## HfNiBi (space group F$\bar{4}$3m)
mBEEF results
volume: 19 Å³/atom

## Au$_2$InGaTe$_4$ (space group I$\bar{4}$), at 8 GPa
PBEsol+U results
volume: 28 Å³/atom

## CdHgZn$_2$S$_4$ (space group Cm), ε_[010] = -1.5%, uniaxial
MACE-MPA-0+D3(BJ) (machine-learned potential) results
volume: 22 Å³/atom

## Co$_4$Ni$_2$Al$_3$In$_3$ (space group I4/mmm)
r²SCAN results
volume: 13 Å³/atom

## MoRuIrO$_6$ (space group P3m1), +0.5% equibiaxial strain in (0001)
mBEEF results
volume: 10 Å³/atom

## SrAlGaB2O7 (space group R3), +1.5% biaxial strain in the (0001) plane
r²SCAN results
volume: 15 Å³/atom

## BaCoO$_2$ (space group Cmcm)
HSE06 results
volume: 16 Å³/atom
experiment: BaCoO2 (P3121): volume 16.62 Å³/atom (diffraction)

## Na$_2$PtI$_6$ (space group R$\bar{3}$), ε_[11$\bar{2}$0] = +3%, uniaxial
PET-OMat-S+D3(BJ) (machine-learned potential) results
volume: 34 Å³/atom

## Ti$_2$BiAs$_3$ (space group Fmm2)
BEEF-vdW results
volume: 19 Å³/atom

## ScMnRhPt (space group F-43m)
PBEsol results
volume: 15 Å³/atom

## Sc$_2$InGaN$_4$ (space group Cmmm)
r²SCAN results
volume: 11 Å³/atom

## VMoSi$_3$Ge (space group Cm), +1.5% equibiaxial strain in (100)
r²SCAN results
volume: 14 Å³/atom

## CaC4Se4 (space group I41/amd)
PBEsol results
volume: 27 Å³/atom

## CsNaLiTaS$_4$ (space group I$\bar{4}$), at 3 GPa
r²SCAN results
volume: 25 Å³/atom

## SnZn3Se3Te (space group P3m1)
PBEsol results
volume: 26 Å³/atom

## Al$_4$N$_3$Sb (space group Pm)
r²SCAN results
volume: 15 Å³/atom

## trilithium bismuthide (space group P6$_3$/mmc)
SevenNet-l3i5 (machine-learned potential) results
volume: 21 Å³/atom

## MgMoSe4 (space group C2/c), +1.5% biaxial strain in the (010) plane
r²SCAN+rVV10 results
volume: 25 Å³/atom

## ScInZr$_2$B$_4$ (space group Cmmm)
r²SCAN results
volume: 15 Å³/atom

## Mg$_3$Mn$_3$Se$_4$Te$_2$ (space group P3m1)
MACE-MPA-0 (machine-learned potential) results
remark: not the ground state
volume: 29 Å³/atom

## SrSnSSe (space group P4/mmm)
PBEsol results
volume: 27 Å³/atom

## In$_3$AlAs$_4$ (space group R3m), ε_[11$\bar{2}$0] = +0.8%, uniaxial
HSE06 results
volume: 27 Å³/atom

## CsCaP (space group P4/nmm), -1% equibiaxial strain in (001)
optB88-vdW results
volume: 34 Å³/atom

## LaFClI (space group R3m), +1.5% equibiaxial strain in (0001)
PET-MAD-S 1.6+D3(BJ) (machine-learned potential) results
volume: 27 Å³/atom

## CoNi3Cu2Sn2 (space group Fmmm), at 6 GPa
HSE06 results
volume: 12 Å³/atom

## BaCu$_2$SiSe$_2$Te$_2$ (space group C2)
HSE06 results
volume: 28 Å³/atom

## GdYIr$_3$Ga (space group R3m)
PBEsol results
volume: 18 Å³/atom

## InAlGaAs$_2$P (space group Cm)
PET-OMAD-S (machine-learned potential) results
volume: 24 Å³/atom

## HfCo$_2$Al (space group I4/mmm)
PBEsol results
volume: 13 Å³/atom

## CaBeZn$_2$S$_4$ (space group P3m1)
HSE06 results
volume: 21 Å³/atom

## Ge$_5$S$_3$Se$_2$ (space group C2/m)
r²SCAN results
volume: 21 Å³/atom

## TaTiVCu (space group Ama2)
SevenNet-0 (machine-learned potential) results
volume: 15 Å³/atom